First-principles data

KAg intermetallic in Fm$\bar{3}$m
functional: r²SCAN+rVV10
formation energy: 0.29 eV atom⁻¹

BiBr$_{2}$F in Immm
functional: r²SCAN+rVV10
remark: without LO-TO splitting
maximum zone-center phonon frequency (no LO-TO splitting): 194 1/cm

CaTeF6 in P1
functional: r2SCAN meta-GGA
formation energy: -2.96 eV atom⁻¹

Tl in Im-3m
functional: r²SCAN+rVV10
density: 11.69 g/cm^3
cohesive energy: 2.35 eV atom⁻¹
DOS at the Fermi level: 0.438 per eV per atom
experimental value: density 11.75 g/cm³ (β, bcc, high-temperature phase, actual measurement temperature unclear); Tl (P63/mmc): cohesive energy 182.2 kJ/mol (sublimation enthalpy to atoms)

hafnium technetium hydride HfTcH in P4/nmm, treated as non-magnetic
functional: r2SCAN meta-GGA
V/N: 12.7 A^3/atom

MgZrF6 in Fm-3m
functional: r2SCAN meta-GGA
high-frequency dielectric constant ε$_{∞}$: 1.96
lowest optical phonon frequency at Γ: -18 1/cm
highest zone-centre phonon wavenumber with the longitudinal-optical (LO) correction: 665 1/cm

BaPb2Br2F4 in I4/mmm
functional: HSE06 hybrid DFT
calculated band-gap energy: 4.08 eV

ZnSiP2S8 in P-42m
functional: optB86b-vdW
V/N: 24.9 A^3/atom

β-PdH
functional: DFT (PBE)
V/N: 8.8 A^3/atom
experimental value: volume 8.52 Å³/atom (diffraction)

BiNbO4 in P-1
functional: r2SCAN meta-GGA
V/N: 13.8 A^3/atom
experimental value: volume 13.55 Å³/atom (diffraction)

Ba$_{3}$B$_{2}$S$_{6}$ in R$\bar{3}$c
functional: r²SCAN+rVV10 with independent particles and HSE06's gap, at 589 nm
birefringence at 589 nm (if below the direct band gap): 0.331
sub-direct-gap refractive index n(589 nm): 2.19

calcium zirconium sulfide Ca$_{2}$Zr$_{2}$S$_{5}$ in P$\bar{3}$m1
functional: DFT (PBE)
density: 3.42 g/cm^3
energy above the convex hull of competing phases: 126 meV atom⁻¹
cohesive energy: 5.26 eV atom⁻¹
DOS at the Fermi level: 0.50 per eV per atom

CuTiS2 in R3m
functional: r²SCAN+rVV10
density: 4.51 g/cm^3
energy above the convex hull of competing phases: 74 meV atom⁻¹
cohesive energy: 4.93 eV atom⁻¹
DOS at the Fermi level: 0.51 per eV per atom

PbCO$_{3}$ in R3m
functional: DFT (PBEsol)
V/N: 13.1 A^3/atom
experimental value: PbCO3 (Pnma): volume 13.54 Å³/atom (diffraction)

scandium tin nitride Sc$_{4}$SnN$_{3}$ in P3m1
functional: DFT (PBE)
V/N: 14.3 A^3/atom

CrTlGeS$_{4}$ in P2/m
functional: r2SCAN meta-GGA
maximum local magnetic moment: 2.68 Bohr magnetons
μ_0M_s: 0.00 T
energy of the lowest non-ferromagnetic order relative to the ferromagnetic state: -37 meV per magnetic atom

sodium silver selenide Na$_{3}$AgSe$_{2}$ in P$\bar{4}$m2
functional: HSE06 hybrid DFT
calculated lowest direct bandgap: 1.94 eV
density: 3.77 g/cm^3
energy above the convex hull of competing phases: 31 meV atom⁻¹

CaRbICl$_{2}$ in Cmcm
functional: r2SCAN meta-GGA
magnetic moment per atom: 0.00 μ_B/atom

neodymium tantalum oxide NdTaO$_{4}$ in P2$_{1}$, treated as non-magnetic
functional: r2SCAN meta-GGA
formation energy: -3.47 eV atom⁻¹

CuSCN in P63mc
functional: r2SCAN meta-GGA
high-frequency dielectric constant ε$_{∞}$: 4.59
lowest optical phonon frequency at Γ: 26 1/cm
highest zone-centre phonon wavenumber with the longitudinal-optical (LO) correction: 2206 1/cm
average frequency of the IR-active modes: 124 1/cm

CaB$_{2}$O$_{3}$F$_{2}$ in P31m
functional: r2SCAN meta-GGA
formation energy: -3.13 eV atom⁻¹

cesium hydride CsH in Pm$\bar{3}$m, carriers: holes
functional: PBEsol, with the gap widened to HSE06's
electronic dielectric constant with a scissor shift to the HSE06 band gap: 3.4
static relative permittivity ε$_{r}$ with the bandgap opened to match HSE06: 14.2

TaZn$_{2}$ intermetallic in Fd$\bar{3}$m, element: Zn
functional: PBEsol, harmonic
Zn RMS thermal displacement per Cartesian direction at 298 K from PBEsol: 0.072 Å

lithium antimonide Li$_{8}$Sb$_{3}$ in Immm
functional: r²SCAN+rVV10
V/N: 18.7 A^3/atom